First-principles data

Experiment gives ThO2 (Fm-3m) a volume of 14.57 Å³/atom (diffraction). LAK gives ThO2 in Fm-3m an average volume per atom of 15.1 A^3/atom.
In the lab, Cr2N (P-31m) shows a volume of 9.97 Å³/atom (diffraction). r²SCANh predicts that trigonal Cr2N in P-31m has an average volume per atom of 10.9 A^3/atom.
Measurements on CuAlSe2 (I-42d) find a volume of 21.54 Å³/atom (diffraction). DFT (LDA) predicts that chalcopyrite CuAlSe2 in I-42d has an average volume per atom of 20.6 A^3/atom.
MS2 predicts that tetragonal HfAu2 in I4/mmm has an average volume per atom of 17.8 A^3/atom.
Measurements on NdB6 (Pm-3m) find a volume of 10.05 Å³/atom (diffraction). RPBE predicts that cubic NdB6 in Pm-3m has an average volume per atom of 10.3 A^3/atom.
Experiment gives Rb(H2SeO3)(HSeO3) (P212121) a volume of 13.74 Å³/atom (diffraction). optB86b-vdW predicts that orthorhombic Rb(H2SeO3)(HSeO3) in P212121 has an average volume per atom of 13.5 A^3/atom.
As measured, Cs3Cu2I5 (Pnma) has a volume of 42.57 Å³/atom (diffraction). B3LYP predicts that orthorhombic Cs3Cu2I5 in Pnma has an average volume per atom of 49.4 A^3/atom.
In the lab, CoS2 (Pa-3) shows a volume of 14.16 Å³/atom (295 K, diffraction). vdW-DF-cx predicts that CoS2 in Pa-3 has an average volume per atom of 13.4 A^3/atom.
In experiments on SrMgF4 (P21), the volume is 13.31 Å³/atom (298 K, diffraction). SCAN gives monoclinic SrMgF4 in P21 an average volume per atom of 13.0 A^3/atom.
Experiment gives NaLuS2 (R-3m) a volume of 21.49 Å³/atom (293 K, diffraction). r²SCANh gives NaLuS2 in R-3m an average volume per atom of 21.6 A^3/atom.
In the lab, Na2Ti3O7 (P21/m) shows a volume of 12.16 Å³/atom (diffraction). revTPSS predicts that monoclinic Na2Ti3O7 in P21/m has an average volume per atom of 12.2 A^3/atom.
Measurements on SrZrO3 (Pnma) find a volume of 13.79 Å³/atom (diffraction). BLYP gives orthorhombic SrZrO3 in Pnma an average volume per atom of 14.5 A^3/atom.
Experimentally, Ni2B (I4/mcm) has a volume of 8.82 Å³/atom (diffraction). r²SCAN+D4 predicts that tetragonal Ni2B in I4/mcm has an average volume per atom of 8.4 A^3/atom.
In experiments on Be4Si2O7(OH)2 (Cmc21), the volume is 8.94 Å³/atom (diffraction). rVV10 predicts that bertrandite (Be4Si2O7(OH)2) has an average volume per atom of 9.1 A^3/atom.
As measured, TlSe (I4/mcm) has a volume of 28.02 Å³/atom (diffraction). PET-OMATPES (a learned potential that was trained on r²SCAN), at its own relaxed structure and not DFT's gives tetragonal TlSe an average volume per atom of 29.4 A^3/atom.
BEEF-vdW gives Heusler Mn2VAl in Fm-3m an average volume per atom of 12.4 A^3/atom.